DFT results

Q: What does SG4 give for Sn6STe5 (P-3m1)?
A: The volume is 29.2 Å³/atom.

Q: What does SevenNet-0 (machine-learned potential) give for monoclinic W₂RuN₃ (Cm, monoclinic)?
A: The volume is 11.2 Å³/atom.

Q: What does r2SCAN meta-GGA give for WAlSe4 (C2/m)?
A: The volume is 21.7 Å³/atom.

Task: estimate the optPBE-vdW result for rhombohedral InPd₃ (R3̄m, rhombohedral).
Answer: volume 16.7 Å³/atom

Q: What does MACE-MPA-0 (machine-learned potential) give for FeNiCu2 (I-4m2)?
A: The volume is 11.7 Å³/atom.

Q: What does r2SCAN meta-GGA give for LiGa3As2Te2 (P-4m2)?
A: The volume is 26.0 Å³/atom.

Q: What does MACE-MPA-0 (machine-learned potential) give for HfNi2Cu (I4/mmm)?
A: The volume is 13.4 Å³/atom.

Q: What does HSE12s give for hexagonal Ga₂NiZr₆ (P6̄2m, hexagonal) (6 GPa)?
A: The volume is 19.1 Å³/atom.

Q: What does HSE06 hybrid DFT give for Sc6Se3Te2O (C2/m)?
A: The volume is 20.5 Å³/atom.

Task: estimate the DFT-LDA result for Sr2IrH5 (I4mm) (+1.2% uniaxial strain along [001]).
Answer: volume 13.2 Å³/atom

Task: estimate the HSE06 hybrid DFT result for half-Heusler SnAuMg.
Answer: volume 22.3 Å³/atom
Experimentally, SnAuMg (F-43m) has a volume of 21.95 Å³/atom (diffraction).

Task: estimate the PET-OMat-S+D3(BJ) (machine-learned potential) result for orthorhombic SbH (Ama2, orthorhombic).
Answer: volume 19.4 Å³/atom

Q: What does DFT (PBEsol) give for tetragonal RbCl₂F (P4/mmm, tetragonal) (+1% [100] uniaxial strain)?
A: The volume is 26.7 Å³/atom.

Q: What does r2SCAN+D3(BJ) give for trigonal Al₂Ca₂S₂Se₃ (P3̄m1, trigonal)?
A: The volume is 24.5 Å³/atom.

Q: What does DFT-LDA give for trigonal AgScTe₂ (P3̄m1, trigonal)?
A: The volume is 24.1 Å³/atom.

Task: estimate the rigid-ion Morse (force field) result for tetragonal ordered Sn₀.₅Ge₀.₅O₂ (I4₁md, tetragonal).
Answer: volume 10.7 Å³/atom

Task: estimate the BEEF-vdW result for trigonal TiAgNaF₆ (P312, trigonal).
Answer: volume 15.8 Å³/atom

Q: What does LDA+U give for trigonal Zn₂BeTe₃ (P3m1, trigonal) (1.5 GPa)?
A: The volume is 24.6 Å³/atom.

Q: What does DFT (PBEsol) give for tetragonal PdRuZr₄ (P4/mmm, tetragonal)?
A: The volume is 18.9 Å³/atom.

Q: What does vdW-DF-C09 give for orthorhombic CaKBr₃ (Cmcm, orthorhombic)?
A: The volume is 30.8 Å³/atom.

Q: What does r2SCAN meta-GGA give for Ag2TaNb5O16 (P1)?
A: The volume is 12.5 Å³/atom.

Task: estimate the DFT (PBEsol) result for YTaN2 (P63/mmc).
Answer: volume 11.8 Å³/atom

Task: estimate the PET-OMat-S (machine-learned potential) result for orthorhombic BeRbBr₂Cl (Cmc2₁, orthorhombic) (remark: doubtful: it relaxed to a cell whose proportions differ from the given one's by over 8%).
Answer: volume 33.7 Å³/atom

Q: What does SOGGA give for tetragonal SnTa₂ (I4/mmm, tetragonal)?
A: The volume is 18.5 Å³/atom.

Q: What does DFT (PBEsol) give for monoclinic SnZrO₄ (P2₁/c, monoclinic)?
A: The volume is 12.5 Å³/atom.

Task: estimate the DFT (PBEsol) result for tetragonal Mo₂AgLaO₈ (I4̄, tetragonal) (ε_biax = +3% in the (001) plane).
Answer: volume 14.0 Å³/atom

Task: estimate the PET-OMat-S (machine-learned potential) result for triclinic Bi₃AgS₆ (P1̄, triclinic).
Answer: volume 25.4 Å³/atom

Q: What does r2SCAN+D3(BJ) give for In2Al5P3Sb4 (R3m)?
A: The volume is 26.6 Å³/atom.

Q: What does r2SCAN+SOC give for tetragonal Cu₂Mg₂Ba (I4/mmm, tetragonal) (-0.75% [001] uniaxial strain)?
A: The volume is 23.5 Å³/atom.

Q: What does DFT (PBEsol) give for foordite Nb₂SnO₆ (ε_biax = -4.5% in the (001) plane)?
A: The volume is 12.2 Å³/atom.
Experimentally, unstrained Nb2SnO6 (C2/c) has a volume of 12.87 Å³/atom (diffraction).

Task: estimate the vdW-DF-cx result for tetragonal AlZn₂Cd₄ (I4/mmm, tetragonal) (remark: doubtful: it relaxed to a cell whose proportions differ from the given one's by over 8%).
Answer: volume 20.2 Å³/atom

Q: What does r2SCAN meta-GGA give for Pt (Cmcm)?
A: The volume is 15.5 Å³/atom.
As measured, Pt (Fm-3m) has a volume of 15.09 Å³/atom (diffraction).